Calculated properties

Q: What does revPBE give for NbW<sub>2</sub>Mo<sub>3</sub> [Cmm2] (+1.5% biaxial strain parallel to (010))?
A: The calculated band-gap energy is 0.00 eV.

Task: estimate the r2SCAN result for Zr<sub>2</sub>CN [C2/m] (+1.2% biaxial strain parallel to (001)).
Answer: calculated band-gap energy 0.00 eV

Q: What does PBEsol give for Mg<sub>3</sub>P<sub>2</sub> [Pn-3m] (+1.5% biaxial strain parallel to (111))?
A: The calculated band-gap energy is 0.85 eV.
Experimentally, unstrained Mg3P2 (Ia-3) has a band gap of 1.6 eV (approximate value).

Task: estimate the HSE06 result for a nanosheet of CaCdCl<sub>4</sub> (ΔL/L<sub>0</sub> = +3% along the in-plane direction orthogonal to a shortest lattice vector, other dimensions clamped).
Answer: calculated band-gap energy 5.41 eV

Q: What does rSCAN give for GaAlSb<sub>2</sub> [P3m1] (-3% biaxial strain parallel to (11-20))?
A: The calculated band-gap energy is 0.22 eV.

Q: What does revPBE give for CoPt<sub>3</sub>Cu<sub>2</sub> [P3m1] (-4.5% biaxial strain parallel to (11-20))?
A: The calculated band-gap energy is 0.00 eV.

Q: What does PBE0@PBE give for a sheet of Pt3TeS2Se3 (-1% biaxial strain in its plane)?
A: The calculated band-gap energy is 2.49 eV.

Task: estimate the r2SCAN result for SrCaSn2O6 [Fm-3m] (at 5 GPa).
Answer: calculated band-gap energy 2.75 eV

Task: estimate the GW (G0W0@PBE) result for 2H-SnS<sub>2</sub> (-1% biaxial strain parallel to (0001)).
Answer: calculated band-gap energy 2.18 eV
As measured, SnS2 (P-3m1) has a band gap of 2.21 eV (single crystal, grown by chemical vapor transport).

Q: What does r2SCAN+D3(BJ) give for rocksalt SiC?
A: The calculated band-gap energy is 0.00 eV.
In experiments on SiC (2H, P63mc), the band gap is 3.3 eV.

Task: estimate the HSE06@PBE result for orthorhombic CaCl<sub>2</sub> [Pnnm] (-2.4% biaxial strain parallel to (010)).
Answer: calculated band-gap energy 7.11 eV
Experimentally, unstrained CaCl2 (Pnnm) has a band gap of 10.5 eV (single crystal, XPS and quantum yield).

Q: What does PBE give for Ba<sub>2</sub>ZrTiO<sub>6</sub> [Fm-3m] (under uniaxial strain of +1.5% in the [110] direction, other dimensions fixed)?
A: The calculated band-gap energy is 2.18 eV.
Experiment gives unstrained Ba2ZrTiO6 (alloy, Pm-3m) a band gap of 3.3 eV (diffuse reflectance).

Task: estimate the PBE0@PBE result for Zr<sub>3</sub>N<sub>2</sub>O<sub>3</sub> [Cmcm] (+2.4% biaxial strain parallel to (001)).
Answer: calculated band-gap energy 5.04 eV

Task: estimate the PBE result for BiTaO<sub>4</sub> [I4<sub>1</sub>/amd].
Answer: calculated band-gap energy 2.98 eV
In experiments on BiTaO4 (phase not stated), the band gap is 2.7 eV.

Q: What does HSE06@PBE give for Cd<sub>2</sub>ZnSe<sub>3</sub> [P3m1] (+1.5% biaxial strain parallel to (11-20))?
A: The calculated band-gap energy is 1.37 eV.
Experimentally, unstrained Cd2ZnSe3 (alloy, P63mc) has a band gap of 1.99 eV (295 K, photoluminescence).

Task: estimate the PBEsol result for BaAl<sub>2</sub>HfO<sub>6</sub> [P4/mmm].
Answer: calculated band-gap energy 2.00 eV